Simulation summary

- W3Mn3C [Fd-3m]: r²SCAN maximum local moment m_max 2.90 Bohr magnetons, magnetization 0.40 T, abs((N_↑ − N_↓)/(N_↑ + N_↓)) at EF 10 %
- NiMg6LiO8 [I4/mmm]: r2SCAN+U maximum local moment m_max 1.02 Bohr magnetons, magnetization 0.08 T, lowest energy among non-FM spin configurations, referenced to FM 8.5 meV per magnetic atom
- ScVSi [Pmmn]: r2SCAN+rVV10 maximum local moment m_max 0.55 Bohr magnetons, magnetization 0.00 T, abs((N_↑ − N_↓)/(N_↑ + N_↓)) at EF 0.00 %, lowest energy among non-FM spin configurations, referenced to FM -4 meV per magnetic atom
- Hf5Sr24SbO36 [P-3]: r2SCAN0 (remark: the magnetic order is undecided) maximum local moment m_max 0.16 Bohr magnetons, magnetization 0.01 T
- Co6CaSr11Si12O42 [P1]: r2SCAN+U maximum local moment m_max 2.51 Bohr magnetons, magnetization 0.00 T, lowest energy among non-FM spin configurations, referenced to FM -3 meV per magnetic atom
- Ti2PtAl [I4/mmm]: r²SCAN maximum local moment m_max 0.88 Bohr magnetons, magnetization 0.00 T, abs((N_↑ − N_↓)/(N_↑ + N_↓)) at EF 0.00 %, lowest energy among non-FM spin configurations, referenced to FM -34 meV per magnetic atom
- W2CoYO8 [Pc]: r2SCAN+U maximum local moment m_max 2.57 Bohr magnetons, magnetization 0.24 T
- Ir2LaO6 [P-31m]: r²SCAN maximum local moment m_max 0.63 Bohr magnetons, magnetization 0.00 T, lowest energy among non-FM spin configurations, referenced to FM -7 meV per magnetic atom
- FeMn5 [Cmmm]: r²SCAN maximum local moment m_max 3.53 Bohr magnetons, magnetization 0.00 T, abs((N_↑ − N_↓)/(N_↑ + N_↓)) at EF 0.00 %, lowest energy among non-FM spin configurations, referenced to FM -181 meV per magnetic atom
- MnHf24Ge15 [Imm2]: r²SCAN maximum local moment m_max 3.29 Bohr magnetons, magnetization 0.04 T, abs((N_↑ − N_↓)/(N_↑ + N_↓)) at EF 3 %, lowest energy among non-FM spin configurations, referenced to FM 5 meV per magnetic atom
- Sr3NbO6 [P21/c]: r²SCAN (remark: the magnetic order is undecided) maximum local moment m_max 0.24 Bohr magnetons, magnetization 0.08 T, abs((N_↑ − N_↓)/(N_↑ + N_↓)) at EF 99 %, lowest energy among non-FM spin configurations, referenced to FM 2 meV per magnetic atom
- Mn2LaPN [Cmcm]: r²SCAN maximum local moment m_max 3.05 Bohr magnetons, magnetization 0.00 T, abs((N_↑ − N_↓)/(N_↑ + N_↓)) at EF 0.00 %, lowest energy among non-FM spin configurations, referenced to FM -284 meV per magnetic atom
- ZrRh15Ni8O32 [P1]: r2SCAN+U (remark: the magnetic order is undecided) maximum local moment m_max 1.64 Bohr magnetons, magnetization 0.28 T
- Ru8RhSr7F48 [P1]: r2SCANh (remark: the magnetic order is undecided) maximum local moment m_max 2.24 Bohr magnetons, magnetization 0.10 T, lowest energy among non-FM spin configurations, referenced to FM -1 meV per magnetic atom
- FeAl6Ge2 [P-62m]: r²SCAN (remark: the magnetic order is undecided) maximum local moment m_max 1.01 Bohr magnetons, magnetization 0.00 T, abs((N_↑ − N_↓)/(N_↑ + N_↓)) at EF 0.00 %, lowest energy among non-FM spin configurations, referenced to FM -3 meV per magnetic atom
- WUSi [Pnma]: r²SCAN maximum local moment m_max 1.38 Bohr magnetons, magnetization 0.36 T, abs((N_↑ − N_↓)/(N_↑ + N_↓)) at EF 8 %, lowest energy among non-FM spin configurations, referenced to FM 8 meV per magnetic atom
- Rh2Mg3Gd4 [P2/m]: r²SCAN maximum local moment m_max 7.20 Bohr magnetons, magnetization 0.00 T, abs((N_↑ − N_↓)/(N_↑ + N_↓)) at EF 0.00 %, lowest energy among non-FM spin configurations, referenced to FM -38 meV per magnetic atom
- orthorhombic TiGdO3: r2SCAN+U maximum local moment m_max 6.83 Bohr magnetons, magnetization 1.18 T, lowest energy among non-FM spin configurations, referenced to FM -25 meV per magnetic atom; vs experimental value: saturation moment per atom 1.2 μB (single crystal, magnetometry)
- ZrGa8Ge3Br32 [C2/m]: HSE06+D3 (remark: the magnetic order is undecided) maximum local moment m_max 1.02 Bohr magnetons, magnetization 0.02 T
- IrNi2Sc3 [P-3m1]: r2SCAN+rVV10 maximum local moment m_max 0.36 Bohr magnetons, magnetization 0.02 T, abs((N_↑ − N_↓)/(N_↑ + N_↓)) at EF 7 %
- Cu2CoTeO6 [I212121]: r2SCAN+U maximum local moment m_max 2.59 Bohr magnetons, magnetization 0.00 T, lowest energy among non-FM spin configurations, referenced to FM -9 meV per magnetic atom
- YCl [R-3m]: r²SCAN (remark: the magnetic order is undecided) maximum local moment m_max 0.27 Bohr magnetons, magnetization 0.17 T, abs((N_↑ − N_↓)/(N_↑ + N_↓)) at EF 80 %, lowest energy among non-FM spin configurations, referenced to FM 1 meV per magnetic atom
- U2Ru2Sn [P4/mbm]: r²SCAN maximum local moment m_max 1.65 Bohr magnetons, magnetization 0.38 T, abs((N_↑ − N_↓)/(N_↑ + N_↓)) at EF 48 %, lowest energy among non-FM spin configurations, referenced to FM 34 meV per magnetic atom
- InNi6Te2 [I4mm]: r²SCAN (remark: the magnetic order is undecided) maximum local moment m_max 0.26 Bohr magnetons, magnetization 0.00 T, abs((N_↑ − N_↓)/(N_↑ + N_↓)) at EF 0.00 %, lowest energy among non-FM spin configurations, referenced to FM 0.0 meV per magnetic atom